{"formula": "PbAl2ZrO6", "sg": "R32", "xc": "B3LYP", "theoretical minimum direct band gap [eV]": 4.488}
{"formula": "TlInS3", "sg": "R3m, #160", "case": "+2% isotropic strain within the (0001) plane", "xc": "vdW-DF", "elastic strain energy [meV/atom]": 6.079, "mean in-plane normal stress in the tension-positive convention [GPa]": 1.818}
{"formula": "CsLiTa2O6", "sg": "Fm-3m", "case": "at 2.5 GPa", "xc": "PET-OMat-S (machine-learned potential)", "bulk modulus K [GPa]": 196}
{"formula": "SnSi3O8", "sg": "Cmmm, #65", "xc": "GLLB-SC", "directionally averaged hole effective mass (harmonic mean) [m_e]": 1.741}
{"formula": "SrPbTi2O6", "sg": "P4/mmm, #123", "case": "-1% isotropic strain within the (001) plane", "xc": "r2SCAN", "theoretical bandgap energy [eV]": 2.32, "observed": "Pb0.5Sr0.5TiO3 (alloy): optical gap = 3.55 eV (film)"}
{"formula": "HfSiO4", "sg": "P2, #3", "case": "[010] axis strained uniaxially by -2.25%", "xc": "HSE06@PBE", "theoretical minimum direct band gap [eV]": 6.392}
{"formula": "In6Ga2Te3Se5", "sg": "Pm, #6", "xc": "PBE+D3(BJ)", "remark": "doubtful: the gap is so narrow that the bands may be crossed or inverted", "theoretical minimum direct band gap [eV]": 0.078}
{"formula": "CoNiTi2O6", "sg": "R3, #146", "case": "[0001] axis strained uniaxially by +1.2%", "xc": "rigid-ion Morse (force field)", "remark": "not the ground state", "volume per atom [Å3/atom]": 10.6}
{"formula": "TaCu", "sg": "P-6m2, #187", "xc": "PBE", "ΔHf [eV/atom]": 0.26}
{"formula": "Bi3Se4Br", "sg": "C2/m, #12", "case": "[010] axis strained uniaxially by -0.8%", "xc": "PBEsol", "elastic strain energy [meV/atom]": 0.364, "uniaxial normal stress (compression negative) [GPa]": -0.505}
{"formula": "Co2Ge", "sg": "Pnma", "case": "-1.5% uniaxial strain along [100]", "xc": "PET-OMat-S (machine-learned potential)", "elastic strain energy [meV/atom]": 1.839, "uniaxial normal stress (compression negative) [GPa]": -3.467}
{"formula": "γ-TiAl", "sg": "P4/mmm, #123", "case": "at a pressure of 1.5 GPa", "xc": "PBEsol", "volume per atom [Å3/atom]": 15.6}
{"formula": "K2CdSe2O6", "sg": "R-3m", "xc": "PET-OMat-S (machine-learned potential)", "volume per atom [Å3/atom]": 17.1, "observed": "volume = 16.14 Å³/atom (298 K, diffraction)"}
{"formula": "PSbO4", "sg": "Cmmm, #65", "xc": "HSE06", "theoretical bandgap energy [eV]": 0.00}
{"formula": "HfZrAl3C4", "sg": "P-6m2, #187", "xc": "AM05", "remark": "doubtful", "density of states within about 0.4 eV of the Fermi energy [states/eV per atom]": 0.105}
{"formula": "Na3V6N11", "sg": "P4bm, #100", "case": "at a pressure of 12 GPa", "xc": "PBEsol", "unit-cell edge length a [Å]": 10.72, "lattice parameter c [Å]": 3.870, "D_calc [g/cm3]": 3.948, "average nearest-neighbor distance ⟨dNN⟩ [Å]": 1.896, "d_min(Na–first shell) [Å]": 2.501, "largest Na–ligand distance in the first coordination shell [Å]": 3.188}